Ag4Au5Ge (space group #123), (101) slab, film thickness 8.6 Å; PET-OMat-S (machine-learned potential); γ_surf 0.79 J m-2
In2AlSb3 (space group Pmmn); SOGGA; volume per atom 25.0 Å^3/atom
Ir2Ti3Si3 (space group #63), Ag_Ir, site fraction 1/12; SevenNet-0 (machine-learned potential); substitution energy 2.28 eV
AuLiC2 (space group #187), (11-20) slab, film thickness 16.9 Å; HSE06; mean nearest-neighbour distance 1.679 Å; geometric slab thickness excluding atomic radii 15.56 Å; shortest interatomic distance d_min 1.234 Å
GaNi2AgF8 (space group #65), (010) slab, film thickness 10.1 Å; PBEsol; total magnetic moment per atom 0.33 Bohr magnetons per atom
Al2TaTi3N2 (space group #156), C_N (next to 3 Ta and 3 Ti), site fraction 1/8; r²SCAN+D3(BJ); electronic DOS in a window of about ±0.4 eV centered on the Fermi energy 0.384 states/eV per atom
CsLi2BiBr6 (space group R-3); r2SCAN; unit-cell parameter a 7.014 Å; lattice parameter c 26.30 Å
SnTiS2Se2 (space group #8); r2SCAN (remark: doubtful: the average over energy may be far from the value at the Fermi level itself, and can even change the other way); electronic DOS in a window of about ±0.4 eV centered on the Fermi energy 0.179 states/eV per atom
TlKS (space group #11), neutral K_Tl, 36-atom cell, chemical potentials of the pure elements; HSE06; formation energy E_f -0.89 eV
VWGeSi3 (space group P4mm), As substituting for Ge, 1 in 4; SOGGA; electronic DOS in a window of about ±0.4 eV centered on the Fermi energy 0.302 states/eV per atom
K2SCl4Br2 (space group #87), (101) slab, film thickness 22.7 Å; PBEsol; γ_surf 0.07 J m-2
Zr2InAl (space group I4/mmm); r2SCAN; unit-cell parameter a 4.358 Å; lattice parameter c 8.681 Å; crystallographic density Dx 6.532 g/cm^3; mean nearest-neighbour distance 3.075 Å; shortest interatomic distance d_min 3.075 Å
CaGe2O5 (space group #2); r2SCAN; unit-cell parameter a 5.421 Å; b lattice parameter 5.537 Å; lattice parameter c 6.881 Å [measured: c = 6.862 Å (powder X-ray diffraction, on the paper's own axes)]
V2Ru3Ir3 (space group Pm); PBEsol; electronic DOS in a window of about ±0.4 eV centered on the Fermi energy 0.963 states/eV per atom
VMnSb2O8 (space group #65); PBEsol; total magnetic moment per atom 0.47 Bohr magnetons per atom
SnRuVTi (space group #216); PBEsol; volume per atom 15.5 Å^3/atom